First-principles data

compound; symmetry; theory; remark; result; expt.
Cmcm VB(010) on P42/mnm GeO2(110); -; r2SCAN+rVV10; -; "shortest interatomic distance across the interface 1.99 Å; interfacial dipole -1.88 eV"; -
Pm-3m TbHg(110) on P-3m1 CaMg2As2(0001); -; r2SCAN+rVV10 with HSE06 band edges; "this method failed a lab check: a barrier's change between two metals on one substrate; 4f levels left out"; "Schottky barrier Φ_n 0.939 eV; Schottky barrier Φ_p 0.903 eV"; -
solid solution of sulfur in copper at a temperature of 850 K; -; r²SCAN; -; "free energy of solute segregation to grain boundaries -0.917 eV; grain boundary segregation energy for the lowest-energy site -1.27 eV; change in crystal volume due to one solute atom 3.91 Å³"; -
Pd (111)/In4Sn3O12 (001); -; r2SCAN+rVV10 with HSE06 band edges; this method failed a lab check: a barrier's change between two metals on one substrate; "Schottky barrier Φ_n 0.302 eV; Schottky barrier Φ_p 2.48 eV"; -
V2O5 (001) on top of hexagonal MoS2 (0001); -; r2SCAN+rVV10; -; "ideal work of separation (W_sep) 0.211 J/m2; shortest interatomic distance across the interface 2.83 Å; interfacial dipole 1.72 eV"; -
triclinic MoZnO4; -; HSE; -; calculated bandgap 5.10 eV; optical gap = 3.96 eV (roughly, as the cut-off of a 2 mm thickness, at an unstated temperature, by optical transmission, on a single crystal)
RuO2 (110) on top of NdSb (100); -; r2SCAN+rVV10; -; "ideal work of separation (W_sep) 2.18 J/m2; shortest interatomic distance across the interface 2.27 Å; V_CPD 1.54 eV"; -
Sn (100) on top of AlInN2 (100) [wurtzite (11-20)]; -; r2SCAN+rVV10; -; "shortest interatomic distance across the interface 2.19 Å; interfacial dipole 0.615 eV"; -
Cu2O (110) deposited on cubic CdSe (110); -; r2SCAN+rVV10 with HSE06 band edges; -; "VBO (Cu2O − CdSe) 0.394 eV; CBO (Cu2O − CdSe) 0.956 eV"; -
CrY3C3; Cmcm, no. 63; r²SCAN; -; "r2SCAN work of adhesion to Mg(0001) 1.26 J/m2; γ_int with Mg(0001) (r2SCAN) 0.63 J/m2; ratio of work of adhesion to work of cohesion for the interface with Mg(0001) (DFT-r2SCAN) 1.03"; -
cubic SrZrO3 (100) on top of RbF (100); -; r2SCAN+rVV10; -; "ideal work of separation (W_sep) 1.41 J/m2; shortest interatomic distance across the interface 2.28 Å; interfacial dipole 2.33 eV"; -
Al (100)/CsS (011); -; r2SCAN+rVV10 with HSE06 band edges; this method failed a lab check: a barrier's change between two metals on one substrate; "Schottky barrier Φ_n 2.24 eV; Schottky barrier Φ_p 0.463 eV"; -